First-principles data

BaLa2SnO6 (R-3) was studied in SG4, where its atomic volume equals 16.7 Å³/atom.

Rh5CoAl6 (Cmmm, No. 65) was studied in r2SCAN+rVV10, where its atomic volume equals 12.8 Å³/atom.

LaZn2 (Imma, No. 74) (+0.75% biaxial strain in the (010) plane) was studied in DFT-PBEsol, where its atomic volume equals 21.2 Å³/atom. Experimentally, unstrained LaZn2 (Imma) has a volume of 23.00 Å³/atom (diffraction).

Mn3FePt4 (P4/mmm, No. 123) was studied in DFT-HSE06 (remark: not the ground state; doubtful: the cell isn't fully relaxed), where its atomic volume equals 15.1 Å³/atom.

Within PET-MAD-S 1.6 (machine-learned potential), MgHF (Pmn21) is found to have an atomic volume of 10.6 Å³/atom.

Ta3TiMn8In4 (Pm-3m, No. 221) was studied in DFT-r2SCAN (remark: doubtful), where its atomic volume equals 16.5 Å³/atom.

AlO2 (P-1, No. 2) was studied in rev-vdW-DF2, where its atomic volume equals 11.5 Å³/atom. Measurements on AlO2 (Pnma) find a volume of 9.87 Å³/atom (diffraction).

Within DFT-PBEsol, Hf2GaN (R-3m, No. 166) (-0.5% uniaxial strain along [11-20]) is found to have an atomic volume of 15.0 Å³/atom.

chalcopyrite CuAlSe2 (+3% biaxial strain in the (100) plane) was studied in DFT-r2SCAN, where its atomic volume equals 22.1 Å³/atom. Measurements on unstrained CuAlSe2 (I-42d) find a volume of 21.54 Å³/atom (diffraction).

Within DFT (LDA), L12 ScGa3 is found to have an atomic volume of 16.0 Å³/atom. In the lab, ScGa3 (Pm-3m) shows a volume of 17.17 Å³/atom (diffraction).

Within DFT-PBEsol, Co2Pd2Cu3 (Imm2) is found to have an atomic volume of 12.1 Å³/atom.

TiSiGe (Amm2, No. 38) (-1.5% biaxial strain in the (010) plane) was studied in HISS, where its atomic volume equals 14.4 Å³/atom.

PtSnSe3 (P1, No. 1) (P1 order) was studied in rev-vdW-DF2, where its atomic volume equals 25.4 Å³/atom.

chalcopyrite AgGaS2 (I-42d) (+3.6% biaxial strain in the (100) plane) was studied in DFT-r2SCAN, where its atomic volume equals 21.9 Å³/atom. In experiments on unstrained AgGaS2 (I-42d), the volume is 21.30 Å³/atom (diffraction).

Within PET-OMat-S (machine-learned potential), CrAu5As (P4/mmm, No. 123) (remark: not the ground state) is found to have an atomic volume of 18.9 Å³/atom.

CdSnSeTe (P3m1, No. 156) was studied in DFT (LDA), where its atomic volume equals 30.6 Å³/atom.

SrAg3Al2 (P6/mmm, No. 191) was studied in SevenNet-0 (machine-learned potential), where its atomic volume equals 21.4 Å³/atom.

alpha-MoO3 (Pnma, No. 62) (+0.8% biaxial strain in the (010) plane) was studied in rev-vdW-DF2, where its atomic volume equals 12.9 Å³/atom. In experiments on unstrained MoO3 (Pnma), the volume is 12.69 Å³/atom (diffraction).

Zr3NbAl2C2 (P-3m1, No. 164) (P-3m1 order with 17% unlike pairs) was studied in MACE-MPA-0 (machine-learned potential), where its atomic volume equals 16.6 Å³/atom.

Zr2MnIr2NiAl2 (P-4m2, No. 115) was studied in DFT-HSE06, where its atomic volume equals 14.9 Å³/atom.

Kr (Fm-3m) (at 4 GPa) was studied in DFT (LDA), where its atomic volume equals 29.5 Å³/atom.

VSiC2 (P3m1, No. 156) was studied in DFT-PBEsol, where its atomic volume equals 10.8 Å³/atom.

TaPt6Pb (Amm2, No. 38) (+0.5% biaxial strain in the (100) plane) was studied in DFT-r2SCAN, where its atomic volume equals 16.6 Å³/atom.

Within PET-OMat-S (machine-learned potential), hunchunite (Au2Pb) (-0.5% biaxial strain in the (001) plane) is found to have an atomic volume of 22.2 Å³/atom. In experiments on unstrained Au2Pb (Fd-3m), the volume is 20.75 Å³/atom (diffraction).

Cu2ZnGeS4 (Ama2) was studied in DFT-PBEsol, where its atomic volume equals 18.2 Å³/atom.

Hf5NbCo4 (P4/mmm, No. 123) was studied in DFT-HSE06, where its atomic volume equals 17.3 Å³/atom.

Within DFT-PBEsol, CaTiGe2O7 (C2) (+0.5% biaxial strain in the (001) plane) is found to have an atomic volume of 12.4 Å³/atom.

Within DFT-r2SCAN, Ti3Ru4Ni2Al3 (P-3m1, No. 164) (P-3m1 order with 67% unlike pairs) is found to have an atomic volume of 13.4 Å³/atom.

Cd4Ga6O12S (I-43m, No. 217) was studied in SevenNet-l3i5+D3(BJ) (machine-learned potential), where its atomic volume equals 16.4 Å³/atom.

CdHgZn2S4 (C2, No. 5) was studied in DFT-r2SCAN, where its atomic volume equals 22.4 Å³/atom.

Lu2Fe2O3Se2 (I4/mmm) was studied in DFT-PBEsol, where its atomic volume equals 14.6 Å³/atom.

Co3Mn2Ru2Ni (P-4m2, No. 115) was studied in WC, where its atomic volume equals 11.3 Å³/atom.